{"compound": "ZnIn2SnO6", "space_group": "R3", "method": "PBEsol+D3", "E_form [eV per atom]": -1.70}
{"compound": "ruthenium diboride", "space_group": "Pmmn", "system": "biaxially strained by -0.5% in the (100) plane", "measured": "RuB2 (orthorhombic, Pmmn): a = 4.646, b = 2.866, c = 4.046 Å (powder XRD, on the paper's own axes); unstrained RuB2 (Pmmn): density 7.567 g/cm³ (X-ray)", "method": "r2SCAN", "a [Å]": 2.879, "length of lattice vector b [Å]": 4.619, "lattice parameter c [Å]": 4.018, "crystallographic density Dx [g/cm³]": 7.626, "average nearest-neighbor distance [Å]": 1.929, "minimum distance from B to its nearest neighbors [Å]": 1.818}
{"compound": "Sn3Ge3Si4", "space_group": "R3m", "method": "PET-OMat-S (machine-learned potential)", "remark": "without LO-TO splitting", "highest optical phonon frequency at Γ [cm^-1]": 399}
{"compound": "Fe5Ga", "space_group": "Cmmm", "method": "LDA", "density of states within about 0.2 eV of the Fermi energy [states/eV per atom]": 1.077, "DOS spin polarization near EF [%]": -15.79, "maximum spin magnetic moment on a single atom [μB]": 2.177}
{"compound": "KSnH", "space_group": "Ama2", "method": "BEEF-vdW", "calculated Eg (direct) [eV]": 0.461}
{"compound": "Zr2GaP", "space_group": "R-3m", "method": "LDA", "density of states within about 0.2 eV of the Fermi energy [states/eV per atom]": 0.332, "average vF [10⁵ m/s]": 3.525}
{"compound": "MgCdZn4Se6", "space_group": "Pmm2", "method": "PBEsol", "E_form [eV per atom]": -0.73}
{"compound": "KNbS3", "space_group": "R-3", "method": "r2SCAN", "mean atomic volume [Å3/atom]": 25.7}
{"compound": "β-PbO2", "space_group": "P42/mnm", "system": "+2.4% biaxial strain in the (100) plane, other dimensions held", "method": "PET-OMAD-S (machine-learned potential)", "lowest zone-centre optic mode frequency (negative when imaginary) [cm^-1]": 83.25}
{"compound": "Li5NBr2", "space_group": "Immm", "system": "+3.38% [010]/[100] shear strain", "method": "HSE06", "average nearest-neighbor distance [Å]": 2.085, "minimum distance from Br to its nearest neighbors [Å]": 2.616, "d_max from Br to its first coordination shell [Å]": 2.752}
{"compound": "In3BN2P2", "space_group": "P-4m2", "system": "biaxially strained by -1.5% in the (001) plane", "method": "r2SCAN", "perpendicular strain ε⊥ along the (001) normal [%]": 1.436}
{"compound": "Fr2TlInCl6", "space_group": "Fm-3m", "method": "RS-DDH", "calculated band-gap energy [eV]": 4.55}
{"compound": "SnPbS4", "space_group": "I422", "method": "PBEsol", "density of states within about 0.4 eV of the Fermi energy [states/eV per atom]": 0.059, "mixing energy relative to PbS2 and SnS2 in the I4/mcm structure [meV/atom]": 2.725}
{"compound": "Ge3S2Se2Te2", "space_group": "P3m1", "system": "fixed Hf3S2Se2Te2 cell", "method": "HSE06", "calculated band-gap energy [eV]": 0.00}
{"compound": "TiNbMo2", "space_group": "Pm", "method": "HSE06", "density of states within about 0.2 eV of the Fermi energy [states/eV per atom]": 0.806, "average vF [10⁵ m/s]": 4.600}
{"compound": "Ca2Co3Cu", "space_group": "R-3m", "method": "PBEsol", "bulk modulus B [GPa]": 95}
{"compound": "Lu2HfN3", "space_group": "P-3m1", "method": "r²SCAN+SOC", "mean atomic volume [Å3/atom]": 12.5}
{"compound": "LaMgPtGe2", "space_group": "I-4m2", "system": "fixed SrMgPtGe2 cell", "method": "r²SCAN+SOC", "density of states within about 0.2 eV of the Fermi energy [states/eV per atom]": 0.264}
{"compound": "ZrNbAl4", "space_group": "F-43m", "system": "biaxially strained by +0.5% in the (001) plane", "method": "optB86b-vdW", "density of states within about 0.2 eV of the Fermi energy [states/eV per atom]": 0.390, "E_strained − E_unstrained [meV/atom]": 0.736, "average in-plane stress (tensile positive) [GPa]": 1.438}
{"compound": "Hf2AlC MAX phase", "space_group": "P6_3/mmc", "method": "r2SCAN", "E_form [eV per atom]": -0.80}
{"compound": "SrBi2O4", "space_group": "C2/m", "method": "rVV10", "E_form [eV per atom]": -1.87}
{"compound": "Hf2TiCoV4Ge4", "space_group": "Amm2", "system": "at p = 15 GPa", "method": "optB86b-vdW", "density of states within about 0.4 eV of the Fermi energy [states/eV per atom]": 0.715}
{"compound": "BaSr3O4", "space_group": "Pm-3m", "system": "biaxially strained by -1% in the (001) plane", "method": "r2SCAN", "E_strained − E_unstrained [meV/atom]": 2.188, "average in-plane stress (tensile positive) [GPa]": -1.967}
{"compound": "YZn6Sb", "space_group": "P4/mmm", "method": "MACE-MPA-0 (machine-learned potential)", "mean atomic volume [Å3/atom]": 19.1}
{"compound": "In2Al3PAs4", "space_group": "I-4m2", "system": "at p = 4 GPa", "method": "PBEsol+D3(BJ)", "mean atomic volume [Å3/atom]": 22.5}
{"compound": "TaWAu8", "space_group": "Cmmm", "method": "PET-MAD-S 1.6 (machine-learned potential)", "E_form [eV per atom]": 0.04}
{"compound": "Y2Pt3PdSi2", "space_group": "P3m1", "system": "fixed Y2Pt3PdGa2 cell", "method": "PBEsol", "ab-plane electron-phonon resistivity at 300 K [uOhm cm]": 16.22, "phonon-induced electrical resistivity in the c direction at 300 K [uOhm cm]": 47.17, "total EPC strength λ": 0.406, "electron MFP at 300 K [nm]": 6.817}
{"compound": "Au2CaSiS4", "space_group": "Pmn2_1", "method": "vdW-DF2", "E_form [eV per atom]": -0.87}
{"compound": "tetragonal scheelite BVO", "measured": "BiVO4 (monoclinic, C2/c): highest zone-centre phonon 825 cm⁻¹ (powder, Raman spectroscopy)", "method": "LDA", "remark": "without LO-TO splitting", "highest optical phonon frequency at Γ [cm^-1]": 826}
{"compound": "LaSF", "space_group": "P63/mmc", "measured": "LaSF (P4/nmm): volume 19.09 Å³/atom (diffraction)", "method": "PBEsol", "mean atomic volume [Å3/atom]": 18.9}
{"compound": "HgZnSSe", "space_group": "R3m", "system": "-1.5% equibiaxial strain in (0001), other strain components zero", "method": "Stillinger-Weber (force field)", "lowest zone-centre optic mode frequency (negative when imaginary) [cm^-1]": 40.17}
{"compound": "LaSn2", "space_group": "P-3m1", "system": "fixed SrSn2 cell", "method": "HSE06", "remark": "without LO-TO splitting", "highest optical phonon frequency at Γ [cm^-1]": 117}